At the SOGGA level, Li4MgCdCo2N4 in Pm (remark: not the ground state) shows a formation energy from the elements of -0.1 eV per atom.
At the DFT (PBEsol) level, BaUTe$_{4}$ in C2/m shows a shortest interatomic distance of 2.809 angstrom.
According to DFT (r2SCAN), Pb substituting for Al in AlB4N5 in I-4 (1 in 4) has a lattice constant a of 6.017 angstrom, a cell parameter along the c axis of 3.858 angstrom, a doped-site bond distance d$_{avg}$, averaged over the 4 nearest neighbours of 2.099 angstrom and a relative change in volume per atom of 4.194 %.
According to DFT (LDA), a neutral hydrogen interstitial defect (H$_\text{i}$) in PbAl$_{2}$TiO$_{6}$ in C2/c (40-atom simulation cell, with respect to the elemental phases) (remark: doubtful: it includes the strain energy of another functional's geometry) has a formation energy of 1.1 eV.
At the BEEF-vdW level, MgTi4InC2 in P-6m2 shows an electronic density of states near the Fermi level (within about 0.4 eV) of 0.622 states/eV per atom.
At the PET-OMat-S (machine-learned potential) level, Zr$_{2}$CoNiPd$_{2}$Ge$_{3}$ in Amm2 shows a bulk elastic modulus of 147 GPa.
At the DFT (r2SCAN) level, a neutral carbon vacancy (VC) (site 3 of 3) in ordered Zr$_{0.4}$Ti$_{0.6}$C in R$\bar{3}$m (supercell of 40 atoms) shows an electronic density of states near the Fermi level (within about 0.4 eV) of 0.190 states/eV per atom.
According to DFT (r2SCAN), a neutral titanium vacancy (VTi) (site 1 of 2) in Ti$_{2}$Ir$_{3}$Rh$_{3}$ in P$\bar{6}$m2 (supercell of 24 atoms) has an average outward displacement of the defect's nearest neighbors of -0.036 angstrom and a max. displacement of host atoms of 0.086 angstrom.
At the DFT (r2SCAN) level, Mg2PdAu6 in C2/m shows a volume per atom of 17 A^3/atom.
According to hybrid DFT (HSE06), the (110) surface of Ge$_{2}$SnTe$_{4}$ in C2/m (15.5 Å slab) has an E$_{vac}$ − E$_{F}$ of 5.0 eV.
At the hybrid DFT (HSE06) level, Y$_{4}$Sb$_{3}$Bi in Pm$\bar{3}$m shows a calculated electronic gap between occupied and empty levels of 0.000 eV.
According to r²SCAN+D3(BJ)-ATM, a neutral gallium vacancy (VGa) (next to 6 Cu, 7 Ga and 1 Sc) in ScCu$_{5}$Ga$_{7}$ in C2 (supercell of 26 atoms) has an electronic density of states near the Fermi level (within about 0.4 eV) of 0.283 states/eV per atom.
According to mBJ, strontium at the magnesium position (SrMg) in chalcopyrite MgSiP$_{2}$ (1-in-10 replacement) has a calculated largest energy gap near the Fermi level of 2.067 eV and a calculated electronic gap between occupied and empty levels of 2.067 eV. Measurements on undoped MgSiP2 (chalcopyrite, I-42d) find a band gap of 2.34 eV (UV-vis-NIR transmittance).
At the optPBE-vdW level, magnesium at the silver position (MgAg) (site 1 of 2) in Ag$_{3}$BiSe$_{4}$ in I$\bar{4}$2m (1-in-12 replacement) shows an electronic density of states near the Fermi level (within about 0.4 eV) of 0.567 states/eV per atom.
At the DFT (PBEsol) level, a neutral rhodium vacancy (VRh) in LaRhGa in P6$_{3}$/mmc (24-atom simulation cell, with respect to the elemental phases) shows a formation energy of 1.8 eV.
According to DFT (r2SCAN), Fe$_{4}$CoGa in P4/mmm has a formation energy from the elements of -0.1 eV per atom.